First-principles data

Task: estimate the HSE06 result for orthorhombic BaMg2O3 [Immm].
Answer: computed minimum vertical gap between the valence and conduction bands 4.93 eV

Task: estimate the r2SCAN+rVV10 result for tetragonal Y3Pd2Au3 [P4/mmm].
Answer: computed electronic band gap 0.00 eV

Q: What does an optimally tuned hybrid with spin-orbit coupling give for wurtzite-stannite Cu2CdGeS4 [Pmn2_1]?
A: The computed electronic band gap is 1.87 eV.
In experiments on Cu2CdGeS4 (Pmn21), the band gap is 2.04 eV (powder, external quantum efficiency edge).

Task: estimate the HSE06 result for orthorhombic Zn2WO4 [Imm2].
Answer: computed minimum vertical gap between the valence and conduction bands 1.80 eV

Task: estimate the r2SCAN result for LiAlO2 [P41212].
Answer: bulk elastic modulus 101 GPa

Task: estimate the r2SCAN+rVV10 result for a (11-28)-oriented hexagonal Sr3SbBO3 surface [P6_3/mmc].
Answer: ionization potential 3.30 eV

Task: estimate the r2SCAN result for rhombohedral LiYS2 [R-3m].
Answer: ΔEf -2.12 eV/atom

Task: estimate the r2SCAN result for a (001)-oriented orthorhombic Ti4SiC2 surface [Cmcm].
Answer: γ_surf 2.31 J/m²

Task: estimate the PBEsol+DMFT at 600 K with no U on the anions result for orthorhombic Sr2YFe2AlO7 [Ima2].
Answer: photon energy at which an insulator's DMFT absorption coefficient reaches 5 μm⁻¹ 3.0 eV, DMFT-calculated linear absorption coefficient for 633 nm light 1.0 per μm, DMFT-calculated reflectivity R at λ = 633 nm 13 %, energy gap of the paramagnetic state in the DFT+DMFT calculation of optical properties 1.0 eV and DMFT solar absorptance of a 200 nm film 22 %

Task: estimate the Boltzmann equation in r2SCAN, with Ga's mass set to 54.9 result for wolframite-type GaTaO4 [P2/c] (temperature: 300, mass of: Ga, mass: 54.9).
Answer: Tr(κph)/3 at room temperature from the phonon Boltzmann equation at the r2SCAN level, with one atomic species assigned a different mass 9.55 W/m·K, largest principal value of the r2SCAN BTE lattice thermal conductivity tensor at room temperature with the mass of one element artificially altered 11.62 W/m·K, lattice thermal conductivity along the least conductive direction at room temperature (BTE, r2SCAN, one element's atomic mass modified) 6.84 W/m·K, ratio of maximum to minimum directional lattice thermal conductivity at room temperature from the Boltzmann transport equation with r2SCAN and an altered atomic mass for one element 1.70, κ_lat (avg., isotopically pure, 300 K, r2SCAN-BTE, mass of one element modified) 9.57 W/m·K and mean fractional linewidth ⟨Γ/ω⟩ at room temperature from the phonon BTE (r2SCAN, one element assigned a different mass) 1.76 %

Task: estimate the r2SCAN result for the (001) surface of Fe6CoGe [P4/mmm].
Answer: γ_surf 1.96 J/m²

Q: What does r2SCAN's bands fitted to HSE06's (with spin-orbit coupling) give for NbTe4Br [C2/c]?
A: The Eg used (HSE06+SOC) is 0.61 eV.

Q: What does r2SCAN give for hexagonal BaSn3O4 [P-62c]?
A: The ΔEf is -1.86 eV/atom.

Task: estimate the r2SCAN+rVV10 result for a (11-20)-oriented hexagonal InGaSe3 surface [P6_1].
Answer: ionization potential 5.98 eV

Q: What does PBEsol give for orthorhombic La2InN [Cmcm]?
A: The magnetization M is 0.00 μB per atom.

Q: What does anisotropic Eliashberg theory in r2SCAN give for rhombohedral Sc8N5 [R-3m]?
A: The Tc (anisotropic Eliashberg, r2SCAN, any SOC correction included) is 0.2 K.

Task: estimate the HSE06 result for stannite Cu2ZnSiS4 [I-42m] (anion: S).
Answer: reaction energy for hydrolysis to H2S -0.84 eV per H₂O

Q: What does r2SCAN give for cubic Sr3As4O12 [Im-3m]?
A: The bulk elastic modulus is 169 GPa.

Q: What does r2SCAN give for TiNiP2 [P63/mmc]?
A: The hyperbolic bandwidth is 0.00 eV, the chroma is 8, the perceptual lightness L* is 73, the redness (a*) is 5, the b* (yellowness/blueness) is 6 and the minimum ħω_p over polarizations is 3.74 eV.

Task: estimate the r2SCAN+DMFT at 600 K with a fixed double counting, paramagnetic, with an assumed rate for phonons result for VFe3Al2 [P-3m1] (double counting: fixed, bands: r2scan, kelvin: 600) (remark: with mostly assumed scattering).
Answer: DMFT-calculated specific electrical resistance at 600 K 124 μΩ-cm and DMFT thermopower in the paramagnetic state at 600 K 30 μV K⁻¹

Task: estimate the r2SCAN+rVV10 result for orthorhombic Sc3P2 [Pnma].
Answer: magnetization M 0.00 μB per atom

Q: What does HSE06 give for orthorhombic CaSnO3?
A: The lattice contribution to the thermal conductivity at room temperature, maximum over all directions (Boltzmann transport, HSE06) is 6.98 W/m·K.

Task: estimate the r2SCAN+rVV10 result for a (311)-oriented cubic Bi5Se8 surface [F-43m].
Answer: γ_surf 0.29 J/m²

Task: estimate the HSE06 result for rock-salt BaS [Fm-3m].
Answer: computed electronic band gap 3.12 eV
Experimentally, it has a band gap of 3.81 eV (NaCl type, single crystal, 2 K, indirect, X conduction band to Γ valence band).

Q: What does r2SCAN give for cubic Y4Ge3 [I-43d]?
A: The light transmittance τv of a layer of thickness 200 nm under daylight illumination is 0.00 %, the Q_LSP (−ε′/ε″) at 555 nm is 0.00, the spectral reflectance at 555 nm is 47 % and the absolute reflectance anisotropy between polarizations at 555 nm is 0 points.

Task: estimate the Boltzmann equation in r2SCAN+rVV10, with Hg's mass set to 132 result for tetragonal CuHg2AlTe4 [I-4] (temperature: 300, mass of: Hg, mass: 132.0).
Answer: relative coherence contribution to the lattice thermal conductivity at room temperature (BTE, r2SCAN, one element's mass changed) 5.90 %, Γ_4ph/Γ_total of heat-carrying phonons at room temperature (r2SCAN, BTE, mass of one element changed) 30.9 %, Λ50 at room temperature (phonon BTE, r2SCAN, mass of one element changed) 68.7 nm, r2SCAN phonon thermal conductivity in the a direction at room temperature from Boltzmann transport theory with one element's mass artificially altered 1.41 W/m·K, κL along b at room temperature (r2SCAN, phonon BTE, modified mass for one element) 1.41 W/m·K and lattice thermal conductivity along the c axis at room temperature (BTE, r2SCAN, one element's mass modified) 1.47 W/m·K

Q: What does r2SCAN give for a (010)-oriented monoclinic CaSmMgNbO6 surface [Pc]?
A: The γ_surf is 1.36 J/m².

Q: What does HSE06 give for Li2GaAlS4 [I-4]?
A: The V/N is 20.0 A^3/atom.

Q: What does PBEsol give for hexagonal Zr2CBi [P6_3/mmc]?
A: The electron-phonon resistivity at room temperature along the direction of highest conductivity is 13.09 μΩ-cm, the ratio of the largest to the smallest principal resistivity is 2.89, the resistivity due to phonon scattering at 77 K, calculated with Ziman's formula is 2.84 μΩ-cm, the temperature coefficient of the phonon-limited resistivity at room temperature is 0.374 % per K, the Drude relaxation time at room temperature is 9.6 fs and the plasma frequency (PBEsol) is 5.51 eV.

Q: What does r2SCAN give for a (111)-oriented monoclinic Ba2SrMoO6 surface [P2_1/c]?
A: The γ_surf is 0.84 J/m².

Task: estimate the r2SCAN result for orthorhombic CdGaON [Pmc2_1].
Answer: V/N 13.7 A^3/atom

Task: estimate the r2SCAN+U result for orthorhombic MgMn2Rh2O8 [Imm2].
Answer: modulus of rigidity (G) 59 GPa and Young's modulus 154 GPa